Calculated properties

Q: What does r²SCAN give for Li2SmNd (space group Fm-3m)?
A: The formation energy per atom is 0.18 eV per atom.

Task: estimate the PBEsol result for NbWGeSi3 (space group Amm2, orthorhombic) (+3.6% biaxial strain in the (100) plane).
Answer: largest Nb–ligand distance in the first coordination shell 2.799 Å and ε⊥ (normal to the (100) plane) -1.056 %

Task: estimate the PBEsol result for CuGaF4 (space group R-3m).
Answer: magnetic moment per atom 0.02 Bohr magnetons per atom

Task: estimate the PET-OMat-S (machine-learned potential) result for WMoO6 (space group P4mm) (remark: without LO-TO splitting).
Answer: highest-frequency Γ mode without LO–TO splitting 964 1/cm

Q: What does PET-OMat-S (machine-learned potential) give for lanthanum titanium iron oxide (La2TiFeO6) (space group P4/mmm, tetragonal)?
A: The lowest q = 0 optical phonon frequency ν_opt (minus sign if imaginary) is -74.22 1/cm.

Task: estimate the LDA result for CoPt2Ni intermetallic (space group P3m1, trigonal) (+3% biaxial strain in the (0001) plane, other dimensions held).
Answer: magnetic moment per atom 0.82 Bohr magnetons per atom

Q: What does r²SCAN give for indium aluminum phosphide (InAl5P6) (space group Cm, monoclinic) (on the lattice of InGa5P6)?
A: The calculated electronic band gap is 1.70 eV.

Q: What does MACE-MPA-0 (machine-learned potential) give for indium gallium aluminum phosphide (InGaAl2P4) (space group R3m, rhombohedral) (+0.75% biaxial strain in the (10-10) plane)?
A: The average volume per atom is 22.4 A^3/atom.

Task: estimate the PBE result for wurtzite AlN (-2.25% uniaxial strain along [11-20]) (remark: without LO-TO splitting).
Answer: highest-frequency Γ mode without LO–TO splitting 714 1/cm
When AlN (F-43m) is measured, the highest zone-centre phonon is 646 cm⁻¹ (film, infrared spectroscopic ellipsometry).

Q: What does MACE-MPA-0 (machine-learned potential) give for magnesium zinc sulfide (Mg3Zn5S8) (space group Pm, monoclinic)?
A: The average volume per atom is 21.3 A^3/atom.

Task: estimate the LAK result for magnesium hafnium oxide (Mg3Hf2O7) (space group Cmc2_1, orthorhombic) (+1.5% biaxial strain in the (001) plane).
Answer: hole eff. mass (directional harmonic avg.) 1.005 m₀

Task: estimate the PBEsol result for AuIn3 intermetallic (space group C2/m, monoclinic) (remark: doubtful).
Answer: mean Fermi velocity ⟨vF⟩ 9.598 10⁵ m/s